In experiments on V3O7 (C2/c), the formation enthalpy is -2.4127 eV/atom (298 K). r²SCAN predicts that V3O7 (space group I4/mmm) has a heat of formation of -2.53 eV/atom.
r²SCAN predicts that Sc₅Al₃ (space group C2/m, No. 12) has a heat of formation of -0.34 eV/atom.
r²SCAN gives ThOs₂SiC (space group Cmcm, No. 63) a heat of formation of -0.58 eV/atom.
r²SCAN predicts that Ti₃Sn₂O₁₀ (space group Cmm2, No. 35) has a heat of formation of -2.72 eV/atom.
r²SCAN+rVV10 gives SiS (space group Cmc21) a heat of formation of -0.49 eV/atom.
In experiments on GeTe (R3m), the formation enthalpy is -33.5 kJ/mol. rev-vdW-DF2 gives cubic GeTe (space group Fm-3m) a heat of formation of -0.09 eV/atom.
r²SCAN+rVV10 gives KHgSb (space group P6₃/mmc, No. 194) a heat of formation of -0.45 eV/atom.
r²SCAN gives CaB₂C₂ (space group I4/mcm, No. 140) a heat of formation of -0.43 eV/atom.
r²SCAN gives La₃BiO₆ (space group P2₁/c, No. 14) a heat of formation of -2.98 eV/atom.
r²SCAN gives La2Au3Al4Ge (space group P-4m2) a heat of formation of -0.79 eV/atom.
r²SCAN predicts that Fe₂GeSi (space group P4/mmm, No. 123) has a heat of formation of 0.05 eV/atom.
HSE gives KNb₃O₈ (space group Pmmn, No. 59) a heat of formation of -2.72 eV/atom.
r²SCAN+rVV10 gives Fe3Ge (space group Pm-3m) a heat of formation of -0.09 eV/atom.
r²SCAN gives Ta₂GaC MAX phase a heat of formation of -0.58 eV/atom.
In experiments on CuCrO2 (R-3m), the formation enthalpy is -670.8 kJ/mol (delafossite 3R, powder, 298 K, third-law analysis of literature emf data with measured heat capacity). r²SCAN+U gives CuCrO₂ (space group R3̄m, No. 166) a heat of formation of -1.75 eV/atom.
r²SCAN gives MgZr₄N₅ (space group R3̄m, No. 166) a heat of formation of -1.80 eV/atom.
r²SCAN gives α-Sr2V2O7 (space group P-1) a heat of formation of -3.03 eV/atom.
HSE predicts that RbGeIO₆ (space group P312, No. 149) has a heat of formation of -1.03 eV/atom.
r²SCAN gives YAu₂Zn₉ (space group I4₁/amd, No. 141) a heat of formation of -0.31 eV/atom.
r²SCAN gives BaMg₂F₆ (space group P4/mmm, No. 123) a heat of formation of -3.92 eV/atom.
r²SCAN gives CaLa4N4 (space group I4/m) a heat of formation of -1.33 eV/atom.
HSEsol gives YAgO₂ (space group P6₃/mmc, No. 194) a heat of formation of -2.41 eV/atom.
When ZrAl2 (P63/mmc) is measured, the formation enthalpy is -168.9 kJ/mol, or -0.5835 eV/atom (C14 Laves, MgZn2 type (hP12), 298 K, solution calorimetry in liquid Al). revTPSS predicts that hexagonal Laves phase ZrAl₂ has a heat of formation of -0.57 eV/atom.
r²SCAN+rVV10 gives CaBi₃O₇ (space group Pnma, No. 62) a heat of formation of -1.48 eV/atom.